[MACE-MPA-0 (machine-learned potential)] half-Heusler ZrCoBi: volume = 20.0 Å³/atom
[PET-OMat-S (machine-learned potential)] Cd2Zn6Se5STe2 [No. 8]: volume = 26.1 Å³/atom
[r2SCAN+rVV10] SiTe [No. 164]: volume = 25.7 Å³/atom
[HSEsol] Na3AgAu2C6 [No. 12]: volume = 18.1 Å³/atom
[PBEsol] cubic LaAlO3 [Pm-3m]: volume = 10.7 Å³/atom; vs measured: volume = 11.08 Å³/atom (diffraction)
[PBEsol] Y2VAsO8 [No. 119]: volume = 13.1 Å³/atom
[SevenNet-l3i5 (machine-learned potential)] SrNi2Ga2 [No. 129]: volume = 18.3 Å³/atom
[r2SCAN] Bi2LaAlO6 [No. 146]: volume = 14.4 Å³/atom
[r2SCAN] LaCe2Fe3Ge9 [Fmm2]: volume = 18.2 Å³/atom
[PBEsol] MgScCu2 [No. 225]: volume = 15.7 Å³/atom
[PET-MAD-S 1.6 (machine-learned potential)] Pb5Se5S [C2/m]: volume = 29.9 Å³/atom
[PBEsol] Pt9Ag2Au4 [P-1]: volume = 15.6 Å³/atom
[PET-OMat-S (machine-learned potential)] LaIrNi2 [No. 160]: volume = 19.1 Å³/atom
[PBEsol] TiMoCo6Al4 [No. 139]: volume = 11.7 Å³/atom
[r2SCAN] Nb2Te3 [No. 11]: volume = 25.3 Å³/atom
[PBEsol] Pb4CdTeSSe3 [Pm]: volume = 27.6 Å³/atom
[PET-OMAD-S (machine-learned potential)] La2IrRhB2N2 [P-4m2]: volume = 13.9 Å³/atom
[r2SCAN+SOC] TaMo10 [No. 12]: volume = 15.8 Å³/atom
[r2SCAN] Ti2MoCo2IrSi3 [No. 6]: volume = 13.2 Å³/atom
[r2SCAN] Cd2SnGePSb3 [P1]: volume = 30.7 Å³/atom
[PET-OMAD-S (machine-learned potential)] Ca2RuSi2 [No. 12]: volume = 20.1 Å³/atom
[HSE06] CaO2 [No. 71]: volume = 12.8 Å³/atom
[SevenNet-l3i5 (machine-learned potential)] Zr2TaSi2 [No. 127]: volume = 17.7 Å³/atom
[HSE06] Sr4PSbCl2 [No. 10]: volume = 32.8 Å³/atom
[PET-OMat-S (machine-learned potential)] V4Co2Ni3 [No. 42]: volume = 11.7 Å³/atom
[PBEsol] Cd4Te3Se [No. 215]: volume = 32.3 Å³/atom
[MACE-MPA-0 (machine-learned potential)] α-TeO2: volume = 16.1 Å³/atom; vs measured: volume = 14.70 Å³/atom (diffraction)
[SevenNet-0 (machine-learned potential)] BaPdSn [No. 198]: volume = 31.4 Å³/atom
[PBEsol] Heusler DyPd2Pb: volume = 19.5 Å³/atom
[EAM (force field)] Ti4Ni5Ag3Al4 [No. 215]: volume = 15.7 Å³/atom
[r2SCAN] body-centered cubic V: volume = 13.3 Å³/atom; vs measured: volume = 13.78 Å³/atom (diffraction)
[PBEsol] Sr2ZnAl3 [No. 8]: volume = 23.9 Å³/atom